Calculated properties

formula, space group, system, measured, theory, remark, result
tetradymite-type Bi2Te2Se, -, uniaxial strain ∥ [11-20]: +1.5%, "unstrained Bi2Te2Se (kawazulite, rhombohedral tetradymite-type, R-3m): band gap = 0.3 eV (single crystal, 295 K, infrared reflectance with Kramers-Kronig analysis)", rVV10, -, calculated band gap 0.00 eV
LaPtSi2, "Cmcm, No. 63", -, -, HSE12s, -, volume 19.5 Å³/atom
CuAgSb2O4, P1, -, -, HSE06 hybrid DFT, -, volume 17.1 Å³/atom
K2CAs2, "C2/m, No. 12", -, -, HLE17, -, calculated smallest direct gap 1.931 eV
ZnSbP, R3m, on the lattice of HgSbP, -, DFT (PBEsol), -, density of states within about 0.2 eV of the Fermi level 0.383 states/eV per atom; mean Fermi velocity 6.868 10⁵ m/s; elastic constant C11 46.96 GPa; elastic constant C12 4.30 GPa; elastic constant C13 -17.36 GPa; elastic constant C33 -39.18 GPa
Au5AsS4, P-1, -, -, vdW-DF-C09, doubtful: it includes the strain energy of another functional's geometry, energy of formation 0.04 eV/atom
C4H12F4O2S2Sn2, P-1, -, "volume = 11.90 Å³/atom (100 K, diffraction)", r2SCAN+D3(BJ)-ATM, -, volume 11.6 Å³/atom
Ca2SiTe4, "P21/m, No. 11", -, -, vdW-DF-C09, doubtful, mean electron mass 0.39 m_e
ZnSnP14, Pnma, +3% uniaxial strain along [010], -, PET-MAD-S 1.6 (machine-learned potential), -, "energy relative to the unstrained cell 8.278 meV/atom; uniaxial stress, positive in tension 4.144 GPa"
Co3Ga2B2, "Cmmm, No. 65", -, -, DFT (PBEsol), without LO-TO splitting, top optical phonon 878 cm-1
Cs5AuO2Te, P4/mmm, -0.75% uniaxial strain along [001], -, r2SCAN meta-GGA, -, "median energy of the optical transitions 6.081 eV; energy relative to the unstrained cell 0.290 meV/atom; uniaxial stress, positive in tension -0.280 GPa"
Tl4MnSnF12, "R-3m, No. 166", "(0001) in-plane biaxial strain of +1%, no out-of-plane cell relaxation", -, MACE-MPA-0 (machine-learned potential), -, "energy relative to the unstrained cell 0.565 meV/atom; mean in-plane stress, positive in tension 0.433 GPa"